Benchmark for RbEr2Cu3Se5 (Cmcm)

Volume. Calculations give 22.24 Å³/atom with r2SCAN+rVV10 and 22.71 Å³/atom with r²SCAN. In the lab it is 22.87 Å³/atom (diffraction).